First-principles data

cubic TaMgLaBaO6 in F-43m was studied in HSE06, where its theoretical energy band gap equals 5.11 eV. Within PBE, 1T-nickel ditelluride in P-3m1 is found to have a volumetric mass density of 7.45 g/cm^3, a cohesive energy of 3.41 eV per atom and a DOS(E_F) of 0.56 per eV per atom. Experimentally, it has a density of 7.35 g/cm³ (melonite, specific gravity of mineral). monoclinic chromous fluoride in P21/c (element: Cr) was studied in r2SCAN+U+V (U and V by linear response), where its r2SCAN+U+V max. site moment equals 3.15 μ_B. Within r2SCAN, orthorhombic HfCrS3 in Pna21 is found to have a net magnetization of 0.00 μ_B/atom. monoclinic BiYbO4 in P2/c was studied in r2SCAN (remark: the magnetic order is undecided), where its site magnetic moment (max.) equals 0.94 μ_B, its J_s equals 0.15 T and its energy gain of the FM state over the most stable alternative spin configuration equals -3 meV per magnetic atom. Within r2SCAN+rVV10, orthorhombic Swarts reagent in Ama2 is found to have a relative Sb(s) contribution to the VB-edge states of 34 %. Within r2SCAN+U, monoclinic ferric fluoride in C2 is found to have a volumetric mass density of 3.32 g/cm^3. Measurements on FeF3 (R-3c) find a density of 3.52 g/cm³ (293 K). Within optB86b-vdW, monoclinic niobium(IV) bromide in C2/m is found to have a volumetric mass density of 4.78 g/cm^3. In experiments on NbBr4 (phase not stated), the density is 4.72 g/cm³. LiFeSe2 in I-42d was studied in r2SCAN linear response, where its energy width of the spin-wave dispersion from a linear-response (LR) calculation equals 162 meV, its linear-response Curie–Weiss temperature Θ_CW equals -1194 K and its magnon velocity from linear response equals 65.9 km s⁻¹. Within HSEsol, hexagonal cesium cadmium tribromide is found to have a theoretical smallest direct band-gap energy E_g,dir of 4.10 eV, a volumetric mass density of 4.71 g/cm^3 and an energy relative to competing phases of -16 meV atom⁻¹. Experiment gives CsCdBr3 (P63/mmc) an optical gap of 4.1 eV (experimental value quoted from earlier work) and a density of 4.77 g/cm³ (hexagonal). tetragonal BeCu2O3 in I-4m2 was studied in HSE06, where its theoretical energy band gap equals 2.81 eV. Within r2SCAN, pyrochlore thallium metaniobate is found to have a volume per atom of 15.2 Å^3/atom. NO2 in P63mc was studied in r2SCAN+D4, where its formation energy per atom equals -0.10 eV per atom. Within r2SCAN, tetragonal Co2LiS2 in P4mm is found to have a net magnetization of 0.00 μ_B/atom. Within HSE06, tetragonal Al4ZnLiAs5 in I-4 is found to have a theoretical energy band gap of 1.93 eV. monoclinic boric oxide in Cc was studied in HSE06, where its theoretical smallest direct band-gap energy E_g,dir equals 8.36 eV. Within r2SCAN, tetragonal RhPt2O4 in P42/mmc is found to have a volumetric mass density of 10.69 g/cm^3, a cohesive energy of 4.64 eV per atom and a DOS(E_F) of 0.571 per eV per atom. Within PBE, Cs3NbSe4 in I-43m is found to have a volume per atom of 42.9 Å^3/atom. In experiments on Cs3NbSe4 (Pnma), the volume is 39.27 Å³/atom (293 K, diffraction). cubic PtIrLa in P213 was studied in r2SCAN, where its net magnetization equals 0.00 μ_B/atom. Within r2SCAN+U, monoclinic ReNiBiO6 in P21 is found to have a theoretical smallest direct band-gap energy E_g,dir of 2.55 eV. orthorhombic TiGeSi in Fdd2 was studied in r2SCAN, where its bulk modulus B equals 135 GPa. Within r2SCAN+U, rhombohedral CoMg3O4 in R-3m is found to have a formation energy per atom of -2.59 eV per atom. Within r2SCANh, defect chalcopyrite ZnGa2Se4 in I-4 is found to have a volume per atom of 24.1 Å^3/atom. Within PBE, elpasolite AlNaK2H6 is found to have a bulk modulus B of 27 GPa.